As measured, NiI2 (R-3m) has an ordered moment of 1.6 μB (for Ni, 4.2 K, neutron diffraction).
Q: What does LAK give for CdCl2-type NiI2 (space group R-3m)?
A: The spin moment per Ni atom is 1.49 μB.

As measured, LaRh (Cmcm) has a formation enthalpy of -113 kJ/mol (298 K, high temperature calorimetry).
Q: What does PET-OMat (a learned potential that was trained on PBE), at its own relaxed structure and not DFT's give for orthorhombic LaRh (space group Cmcm)?
A: The heat of formation is -0.72 eV per atom.

Experimentally, Bi3O4Cl (C2/c) has a volume of 18.66 Å³/atom (293 K, diffraction).
Q: What does B3LYP give for Bi3O4Cl (space group C2/c)?
A: The mean atomic volume is 20.5 Å^3/atom.

Q: What does r2SCAN+D3 give for monoclinic Mo2S3 (space group P21/m)?
A: The spin moment per Mo atom is 0.10 μB.

In the lab, Pb5S2I6 (C2/m) shows an optical gap of 2.0 eV (approximate value, reflection spectra).
Task: estimate the DD-r2SCANH with spin-orbit coupling result for Pb5S2I6 (space group C2/m) (on the r2SCAN+rVV10 structure).
Answer: calculated band gap E_g 2.26 eV

Task: estimate the r2SCANh result for BaMnF4 (space group Cmc21).
Answer: calculated smallest direct gap 4.65 eV

Experiment gives HoVO4 (I41/amd) a volume of 13.30 Å³/atom (diffraction).
Q: What does revPBE+D3 give for zircon-type HoVO4?
A: The mean atomic volume is 13.2 Å^3/atom.

Measurements on ZrRh3 (Pm-3m) find a = 3.927 Å (Cu3Au type).
Q: What does HSEsol give for L12 ZrRh3?
A: The unit cell dimension a is 3.880 angstrom.

Q: What does DFT (PBEsol) give for half-Heusler HfCoSb?
A: The calculated smallest direct gap is 1.90 eV.

When CrB2 (P6/mmm) is measured, the C33 is 343.3 GPa (single crystal, 300 K, rectangular parallelepiped resonance), the C44 is 143.1 GPa (single crystal, 300 K, rectangular parallelepiped resonance) and the C66 is 233.2 GPa (single crystal, 300 K, rectangular parallelepiped resonance).
Q: What does AM05 give for AlB2-type CrB2?
A: The C33 is 419 GPa, the C44 is 196 GPa and the C66 is 160 GPa.

When CsBr (Pm-3m) is measured, the zone-centre TO phonon is 74 cm⁻¹ (infrared absorption maximum).
Q: What does PET-OMAD, harmonic, on a structure that the potential relaxed and DFT didn't give for B2 CsBr?
A: The TO(Γ) frequency is 67.3 cm⁻¹.

In the lab, NdGaO3 (Pnma) shows a volume of 11.44 Å³/atom (diffraction).
Q: What does SCAN give for orthorhombic NdGaO3 (space group Pnma)?
A: The mean atomic volume is 11.5 Å^3/atom.

Measurements on CdS (greenockite, P63mc) find a bulk modulus of 60.7 GPa (single crystal, 298 K, adiabatic, constant electric field).
Task: estimate the PET-MAD, Reuss's bound at 300 K, on a structure that the potential relaxed and DFT didn't result for zinc-blende CdS (space group F-43m).
Answer: B_0 60 GPa

In experiments on BiTeI (P-3m1), the band gap is 0.38 eV.
Q: What does hybrid DFT (HSE06) give for trigonal BiTeI (space group P3m1)?
A: The calculated smallest direct gap is 1.97 eV.

Task: estimate the optB86b-vdW result for cubic Laves phase LuAl2 (space group Fd-3m).
Answer: heat of formation -0.49 eV per atom

Task: estimate the r2SCAN+U+rVV10 result for rhombohedral CrBr3 (remark: the highest of several in any direction; with HSE06's ε∞).
Answer: zone-center LO phonon frequency 315 cm⁻¹

When ThSi (Pnma) is measured, the volume is 24.08 Å³/atom (diffraction).
Task: estimate the r2SCAN+D4 result for FeB-type ThSi.
Answer: mean atomic volume 24.1 Å^3/atom

Task: estimate the optB86b-vdW result for tetragonal Fe2Ge3 (space group P-4c2).
Answer: magnetic moment per atom 0.00 μB per atom

Experimentally, LaCuOS (P4/nmm) has a band gap of 3.1 eV (298 K).
Q: What does r2SCAN+D3 give for tetragonal LaCuOS (space group P4/nmm)?
A: The calculated smallest direct gap is 1.92 eV.

In the lab, NaNbO3 (Pbcm) shows a volume of 11.89 Å³/atom (diffraction).
Q: What does hybrid DFT (HSE06) give for antiferroelectric orthorhombic NaNbO3 (space group Pbcm)?
A: The mean atomic volume is 11.8 Å^3/atom.

Experimentally, GaN (F-43m) has a zone-centre TO phonon of 555 cm⁻¹ (zincblende, 298 K, Raman).
Q: What does SCAN give for zinc-blende GaN?
A: The TO(Γ) frequency is 547 cm⁻¹.

Experiment gives LaAl3 (P63/mmc) a formation enthalpy of -176 kJ/mol, or -0.456 eV/atom (powder, direct calorimetry).
Task: estimate the BEEF-vdW, with its ensemble's spread result for Ni3Sn-type LaAl3 (space group P63/mmc).
Answer: heat of formation -0.45 eV per atom

Q: What does HSEsol give for orthorhombic K2Hg3Sn2S8 (space group Aea2)?
A: The calculated smallest direct gap is 2.91 eV.

Measurements on FeGe2 (I4/mcm) find a = 5.906, c = 4.95 Å (CuAl2 type).
Q: What does DFT (r2SCAN) give for FeGe2 (space group I4/mcm)?
A: The unit cell dimension a is 5.919 angstrom and the lattice constant c is 4.925 angstrom.